DFT results

A neutral O interstitial (O$_{\mathrm{i}}$) in YNi$_{12}$ (I4/mmm, #139) (cell size N$_{atoms}$ = 26) was studied in DFT (PBEsol), where its density of states within about 0.4 eV of the Fermi level equals 1.500 states/eV per atom, its spin polarisation near the Fermi level equals -45.46 % and its largest spin moment on one atom equals 0.501 μB. Ga$_3$BP$_4$ (Amm2, #38) was studied in r2SCAN meta-GGA, where its volume equals 19 Å³/atom. Within r2SCAN meta-GGA, the (001) NaCl-type indium monoselenide surface (film thickness 11.6 Å) (remark: doubtful) is found to have a work function of 4.3 eV. In the lab, InSe (R3m) shows a work function of 4.5 eV ((001) face, XPS secondary-electron cutoff). Se replacing Te (Se$_{\mathrm{Te}}$) in Ni$_5$InTe (P4/mmm, #123) (substitution level 1/4) was studied in DFT-LDA, where its density of states within about 0.4 eV of the Fermi level equals 0.643 states/eV per atom. Within DFT (PBEsol), neutral antisite Co on the Ge sublattice (Co$_{\mathrm{Ge}}$) in Ru$_3$Co$_3$Ge$_2$Si$_4$ (Amm2, #38) (36-atom host supercell, chemical potentials taken from the elemental phases) is found to have a defect formation energy of -0.1 eV. Within PBEsol+DMFT, Hf replacing Ti (Hf$_{\mathrm{Ti}}$) in TiPtCu$_4$ (F$\bar{4}$3m, #216) (substitution level 1/4) is found to have a largest lasting moment of a d shell in the paramagnet of 0.101 μB and a largest instantaneous moment of a d shell of 1.647 μB. Within SevenNet-l3i5 (machine-learned potential), Mo$_3$PbO$_8$ (Immm, #71) (remark: doubtful: the cell and its end members may not have kept one structure) is found to have an energy of mixing from PbO2 and MoO2 in the P42/mnm structure of 2.353 meV/atom. Within HSE06 hybrid DFT, the (110) surface of Mg5AgIn4 (P4/mmm) (9.2 Å film) is found to have a calculated band gap of 0.0 eV. Within DFT (PBEsol), a neutral vacancy on the F sublattice (V$_{\mathrm{F}}$) in SrCrF$_4$ (I4/mcm, #140) (24-atom host supercell, chemical potentials taken from the elemental phases) is found to have a defect formation energy of 5.7 eV. Within r2SCAN meta-GGA, CoCu3Al (I4mm) is found to have a density of states within about 0.2 eV of the Fermi level of 0.353 states/eV per atom, a spin polarisation near the Fermi level of -22.95 % and a largest spin moment on one atom of 1.987 μB. Within DFT (PBEsol), the (10-11) surface of FeCu2Al4 (R-3m) (10.5 Å film) is found to have a density of states within about 0.2 eV of the Fermi level of 0.434 states/eV per atom. the (100) Na$_2$PtS$_2$ surface (Cmc2$_1$, #36) (film thickness 3.6 Å) was studied in DFT (PBEsol), where its surface energy equals 0.7 J/m2. Within HSE06 hybrid DFT, the (001) ordered LiTe$_{0.5}$S$_{1.5}$ surface (P2$_1$/c, #14) (film thickness 11.5 Å) is found to have an electron affinity of 4.2 eV. Mo replacing Y (Mo$_{\mathrm{Y}}$) in fergusonite yttrium niobate (C2/c, #15) (substitution level 1/4) was studied in r2SCAN+rVV10, where its net spin moment of the cell equals 3 μB. Within DFT (PBEsol), a neutral vacancy on the Sr sublattice (V$_{\mathrm{Sr}}$) in SrNiSn$_2$Ge (I4mm, #107) (25-atom host supercell, chemical potentials taken from the elemental phases) is found to have a defect formation energy of 3.0 eV. In substituting for Mg in MgZrPtPd (F-43m) (1 in 8) was studied in DFT (PBEsol), where its density of states within about 0.4 eV of the Fermi level equals 0.598 states/eV per atom. Within rigid-ion Morse (force field), SrMg$_2$Zn$_2$O$_5$ (C2/m, #12) is found to have a bulk modulus of 105 GPa. Within HSE12s, the (010) surface of Ba2RuO2Se2 (C2/m) (6.0 Å film) is found to have a largest spin moment on one atom of 1.503 μB. Au replacing Zn (Au$_{\mathrm{Zn}}$) in LaZnNiGe$_2$ (I$\bar{4}$m2, #119) (substitution level 1/5) was studied in SevenNet-0 (machine-learned potential), where its substitution energy equals -0.2 eV. Within r2SCAN meta-GGA, Al substituting for Sn in ZrIrSn (P-62c) (1 in 12) is found to have a density of states within about 0.4 eV of the Fermi level of 0.346 states/eV per atom. Co$_3$PtCu$_5$ (Fmm2, #42) was studied in r2SCAN meta-GGA, where its volume equals 12 Å³/atom. Neutral antisite In on the Ga sublattice (In$_{\mathrm{Ga}}$) in ordered ScIn$_{0.8}$Ga$_{0.2}$ (P4/mmm, #123) (cell size N$_{atoms}$ = 40) was studied in r2SCAN meta-GGA, where its density of states within about 0.4 eV of the Fermi level equals 0.781 states/eV per atom. ordered Cd$_{0.4}$Zn$_{0.6}$Se$_{0.4}$Te$_{0.6}$ (Cm, #8) was studied in Stillinger-Weber (force field), where its lowest optical phonon at the zone centre (negative if imaginary) equals 68.12 cm⁻¹. Hf$_2$TiSnTe$_2$S$_6$ (Pm, #6) was studied in SOGGA, where its calculated band gap equals 0.0 eV. Mn replacing Ni (Mn$_{\mathrm{Ni}}$) in BiNiF$_6$ (R$\bar{3}$, #148) (substitution level 1/4) was studied in HSE06 hybrid DFT (remark: doubtful), where its net spin moment of the cell equals 7 μB. Si replacing Sb (Si$_{\mathrm{Sb}}$) (site 3 of 6) in InGa$_2$Sb$_3$ (P3m1, #156) (substitution level 1/18) was studied in DFT (PBEsol), where its substitution energy equals 0.7 eV. Within DFT (PBEsol), Cd replacing Mg (Cd$_{\mathrm{Mg}}$) in Ca$_2$MgCu$_4$ (I4/mcm, #140) (substitution level 1/4) is found to have a substitution energy of 0.1 eV. The (110) surface of YSc4 (I4/mmm) (9.3 Å film) was studied in DFT (PBEsol), where its density of states within about 0.2 eV of the Fermi level equals 2.462 states/eV per atom. Within HISS, ordered Ga$_{0.2}$Al$_{0.8}$As$_{0.6}$Sb$_{0.4}$ (I$\bar{4}$m2, #119) is found to have a calculated band gap of 1.9 eV. Sb replacing S (Sb$_{\mathrm{S}}$) (site 5 of 5) in Cd$_4$Zn$_2$S$_5$Te (P1, #1) (substitution level 1/10) was studied in HLE16, where its calculated gap between filled and empty levels equals 0.000 eV. Within r2SCAN meta-GGA, the (100) PdPtGe surface (P4/nmm, #129) (film thickness 7.7 Å) is found to have a surface energy of 1.4 J/m2. Within DFT (PBEsol), La replacing Ca (La$_{\mathrm{Ca}}$) (18-fold site) in Ca$_3$Pt$_4$Zn$_7$ (P$\bar{1}$, #2) (substitution level 1/6) is found to have a density of states within about 0.4 eV of the Fermi level of 0.399 states/eV per atom.